Computed values

K6O2BrI (P4/mmm) by PBEsol (remark: doubtful: it includes the strain energy of another functional's geometry) => ΔH_f -1.36 eV atom⁻¹
Ge9Si (Imm2) by r2SCAN => orientationally averaged effective hole mass (harmonic average) 0.075 m0
Co3Fe (Pm-3m) by PBE => density 8.688 g cm⁻³, mean nearest-neighbour (NN) spacing 2.505 angstrom, cell length a 3.543 angstrom, average distance from the Fe site to its 12 nearest neighbors 2.505 angstrom
CdI2-type Te2Ti, -0.8% isotropic strain within the (0001) plane by r2SCAN+rVV10 => computed band gap E_g 0.00 eV; vs expt.: unstrained Te2Ti (P-3m1): band gap 0 eV (metallic, no gap)
Co3NiSi8 (R-3m) by PBE+D2 => mean density of states in a window of roughly ±0.4 eV centred on E_F 0.264 states/eV per atom
Si2Sn (P6/mmm) by SCAN (remark: doubtful: it includes the strain energy of another functional's geometry) => ΔH_f 0.61 eV atom⁻¹
rhombohedral SbI3 (R-3), +0.5% biaxial strain in the (0001) plane by PBE+D3(BJ) => cell length a 7.430 angstrom, lattice parameter c 20.42 angstrom, density 5.128 g cm⁻³, mean nearest-neighbour (NN) spacing 3.018 angstrom, min. I–1NN distance 3.018 angstrom, distance from I to its farthest first-shell neighbor 3.056 angstrom; vs expt.: unstrained SbI3 (R-3): density 4.85 g/cm³ (299 K); unstrained SbI3 (trigonal (red), AsI3 type, R-3): a = 7.485, c = 20.93 Å (298 K, X-ray powder diffraction)
C4Ta2TiV (C2/m), [010] axis strained uniaxially by -2.4% by PBEsol => cell length a 10.20 angstrom, unit cell dimension b 3.004 angstrom, lattice parameter c 5.355 angstrom, density 10.47 g cm⁻³, mean nearest-neighbour (NN) spacing 2.137 angstrom, min. Ta–1NN distance 2.176 angstrom
GePb (F-43m), 4.5 GPa by LDA (remark: doubtful) => Fermi velocity averaged over the Fermi surface 8.361 10⁵ m/s
open-framework Si (Si24) (Cmcm) by Tersoff (force field) => atomic volume 22.0 Å³ per atom; vs expt.: Si (Fd-3m): volume 20.02 Å³/atom (diffraction)
SSe2TeW2 (Cm), +1.2% shear, axes [001] and [010] by HSE06@PBE => computed band gap E_g 1.25 eV
Ag3CuPd2Sn2 (Amm2), keeping the Ag3CuNi2Sn2 lattice by PBE (remark: doubtful) => mean density of states in a window of roughly ±0.2 eV centred on E_F 0.320 states/eV per atom
O5Ta2 (Pmmn), +2.25% isotropic strain within the (001) plane by HSE06 (remark: doubtful: it includes the strain energy of another functional's geometry) => energy difference ΔE with respect to the unstrained lattice 24.24 meV per atom
HfMo3N4 (P4/mmm) by SevenNet-l3i5 (machine-learned potential) (remark: without LO-TO splitting) => highest phonon wavenumber at q = 0 (without LO–TO splitting) 569 cm⁻¹
HfLi8O6 (R-3), +2% biaxial strain parallel to (0001), zero out-of-plane strain by PET-OMat-S (machine-learned potential) => energy difference ΔE with respect to the unstrained lattice 4.762 meV per atom, ⟨σ_∥⟩ (tension positive) 4.070 GPa
AgCuAl2 (P4mm), -1.5% uniaxial strain along [100] by EAM (force field) => energy difference ΔE with respect to the unstrained lattice 1.117 meV per atom, uniaxial stress (tension positive) -1.563 GPa
Au3InSb (P2/m), [001] axis strained uniaxially by +1.5% by PBEsol => cell length a 5.860 angstrom, unit cell dimension b 4.756 angstrom, lattice parameter c 7.767 angstrom, density 12.70 g cm⁻³, mean nearest-neighbour (NN) spacing 2.771 angstrom, min. In–1NN distance 2.728 angstrom
GaIn3Se2Te2 (P3m1), +2.4% isotropic strain within the (0001) plane by PET-OMAD-S+D3(BJ) (machine-learned potential) => atomic volume 29.8 Å³ per atom
CsNiP3O9 (P-6c2) by PBE+U => cell length a 6.880 angstrom, lattice parameter c 10.02 angstrom
O6OsSr2Zr (P4/mmm) by MACE-MPA-0 (machine-learned potential) (remark: without LO-TO splitting) => highest phonon wavenumber at q = 0 (without LO–TO splitting) 729 cm⁻¹
ZnSiN2 (R3m), -2.4% biaxial strain in the (0001) plane, other dimensions held by PET-MAD-S 1.6 (machine-learned potential) => energy difference ΔE with respect to the unstrained lattice 18.15 meV per atom, ⟨σ_∥⟩ (tension positive) -12.20 GPa
Pd5SeZn (P4/mmm) by MACE-MPA-0 (machine-learned potential) => atomic volume 16.1 Å³ per atom
B2NP (R3m), -2% biaxial strain in the (0001) plane by GFN1-xTB (tight binding) (remark: without LO-TO splitting) => highest phonon wavenumber at q = 0 (without LO–TO splitting) 974 cm⁻¹
RuCo2NiSi8 (Pmmm), -0.75% biaxial strain in the (001) plane by PET-OMat-S (machine-learned potential) => atomic volume 13.5 Å³ per atom
LaO6Sc2Y (R32) by MACE-MPA-0 (machine-learned potential) => ΔH_f -3.62 eV atom⁻¹
CuZn3O4 (P3m1) by PBEsol => density 5.745 g cm⁻³, mean nearest-neighbour (NN) spacing 1.957 angstrom, cell length a 3.217 angstrom, lattice parameter c 10.44 angstrom, average distance from the Cu site to its 4 nearest neighbors 1.959 angstrom
WAl3N2 (Imm2) by LAK => ΔH_f -0.18 eV atom⁻¹
In4S2SeTe, 2D slab by optB86b-vdW (remark: doubtful) => EA 4.68 eV
Ag3Cu2NiSn2 (Pmm2), -0.5% isotropic strain within the (010) plane by PET-OMat-S (machine-learned potential) => energy difference ΔE with respect to the unstrained lattice 0.324 meV per atom, ⟨σ_∥⟩ (tension positive) -0.589 GPa
YAgOTe (P3m1) by r2SCAN+D3(BJ)-ATM => atomic volume 22.9 Å³ per atom
GeO4Zr (P-4m2), 3 GPa by rigid-ion Morse (force field) => atomic volume 10.6 Å³ per atom; vs expt.: GeO4Zr (I41/a) at ambient pressure: volume 10.41 Å³/atom (diffraction)
Al4AsSb3 (P-43m) by PBE => ΔH_f -0.25 eV atom⁻¹